Computed values

[PBEsol] TiVSi₄ (space group Amm2, orthorhombic), ε_biax = +1.2% in the (010) plane: longest distance from Si to its first shell of neighbours = 3.151 Å, strain normal to the (010) plane = -0.912 %
[r2SCAN] WTi₂ReS₈ (space group P-6m2, hexagonal) (remark: doubtful): spin polarisation near the Fermi level = 34.18 %
[PBEsol] NaInHf2Se6 (space group Amm2), at 4 GPa: volume = 23.8 Å³ per atom
[r2SCAN] NiPtGeSi (space group Pmn2₁, orthorhombic): density of states within about 0.2 eV of the Fermi level = 0.298 states/eV per atom
[r2SCAN] ZrMoC2 (space group P4/mmm), -0.75% biaxial strain in the (001) plane: lattice constant a = 3.187 Å, lattice constant c = 4.505 Å, density = 7.662 g/cm³, mean distance to the nearest neighbour = 2.252 Å, shortest distance from C to its first shell of neighbours = 2.252 Å, longest distance from C to its first shell of neighbours = 2.254 Å
[WC] W (space group Fm-3m): density of states within about 0.2 eV of the Fermi level = 1.262 states/eV per atom, mean Fermi velocity = 4.831 10⁵ m/s
[PET-OMAD-S (machine-learned potential)] BaPbAsI (space group Pmm2): volume = 48.5 Å³ per atom
[PW91] Na₄Au₂CS (space group Amm2, orthorhombic): volume = 20.3 Å³ per atom
[SCAN] RbLiSe (space group F-43m): mean electron effective mass = 0.33 electron masses
[PBEsol] ordered Hf₀.₅Zr₀.₂₅Ti₀.₂₅N (space group R3m, rhombohedral), under uniaxial strain of +1% in the [11-20] direction: density of states within about 0.2 eV of the Fermi level = 0.316 states/eV per atom, energy relative to the unstrained cell = 1.244 meV/atom, uniaxial stress, positive in tension = 3.727 GPa
[LAK] ZrTaWN3 (space group P3m1), at 5 GPa: density of states within about 0.2 eV of the Fermi level = 0.419 states/eV per atom
[LDA] GeSi3 (space group Pmc21): lowest optical phonon at the zone centre (negative if imaginary) = 74.01 cm⁻¹
[PBEsol] ordered Ta₀.₅Nb₀.₅C (space group R-3m, rhombohedral), ε_biax = +1.2% in the (0001) plane: strain normal to the (0001) plane = -0.888 %
[PET-OMat-S (machine-learned potential)] L12 HfRh₃, under an applied pressure of 10 GPa: volume = 14.6 Å³ per atom [expt.: HfRh3 (Pm-3m) at ambient pressure: volume = 14.96 Å³/atom (diffraction)]
[HSE06] Au₂ZnSnS₄ (space group I-42m, tetragonal): calculated smallest direct gap = 0.275 eV
[PBE+U] Gd₂Cu₆As₂P₃ (space group I4/mmm, tetragonal): formation energy = -0.48 eV per atom
[SevenNet-l3i5 (machine-learned potential)] HfWTi2Si4 (space group Pm), +2% biaxial strain in the (010) plane: energy relative to the unstrained cell = 6.861 meV/atom, mean in-plane stress, positive in tension = 3.477 GPa
[LDA] AgCuCl₂ (space group P3m1, trigonal), in the unit cell of AgCuBr₂: bulk modulus = 24 GPa
[PBEsol] ordered Na₀.₅Li₀.₅S (space group P6₃/mmc, hexagonal), under uniaxial strain of +1.6% in the [1-100] direction: mean transverse strain = -0.441 %
[r2SCAN] ordered KCd₀.₅Zn₀.₅As (space group P-6m2, hexagonal): volume = 28.3 Å³ per atom
[SevenNet-l3i5 (machine-learned potential)] IrRhCo₂ (space group P3m1, trigonal): volume = 12.8 Å³ per atom
[PBE] FeNiO₂ (space group P3m1, trigonal), under biaxial strain of -3.6% in the (0001) plane, other dimensions fixed (remark: doubtful): net magnetic moment = 1.30 μB per atom
[Stillinger-Weber (force field)] ordered CdSe₀.₅Te₀.₅ (space group P-4m2, tetragonal): volume = 30.7 Å³ per atom
[SevenNet-l3i5 (machine-learned potential)] Sn₃SSeTe (space group P3m1, trigonal), in the unit cell of Pb₃SSeTe: elastic constant C44 = 2.11 GPa, Poisson's ratio (Hill average) = 0.382
[PBEsol] MnZnS₂ (space group Cm, monoclinic), ε_biax = +1.5% in the (010) plane: lattice constant a = 6.585 Å, lattice constant b = 3.762 Å, lattice constant c = 6.770 Å, density = 3.858 g/cm³, mean distance to the nearest neighbour = 2.320 Å, shortest distance from Mn to its first shell of neighbours = 2.313 Å
[WC] V₂N (space group P-3m1, trigonal), in the unit cell of Ta₂N: density of states within about 0.2 eV of the Fermi level = 0.692 states/eV per atom, mean Fermi velocity = 2.775 10⁵ m/s
[PBEsol+U] Cu2CdSnO4 (space group C2/m): calculated band gap = 0.47 eV
[Stillinger-Weber (force field)] ordered Cd₀.₂₅Hg₀.₂₅Zn₀.₅S (space group P3m1, trigonal), ε_biax = -1% in the (10-10) plane: lowest optical phonon at the zone centre (negative if imaginary) = 49.69 cm⁻¹
[PET-OMat-S (machine-learned potential)] MgZnTe2O8 (space group P2): bulk modulus = 123 GPa
[PBE] B2 PtAl: density of states within about 0.2 eV of the Fermi level = 0.335 states/eV per atom, mean Fermi velocity = 9.394 10⁵ m/s
[PBEsol] TiW (space group Cmmm, orthorhombic), under uniaxial strain of +3% in the [010] direction: volume = 15.8 Å³ per atom
[GFN1-xTB (tight binding)] Ag, under an applied pressure of 2 GPa: volume = 18.6 Å³ per atom [expt.: Ag (Fm-3m) at ambient pressure: volume = 17.05 Å³/atom (293 K, diffraction)]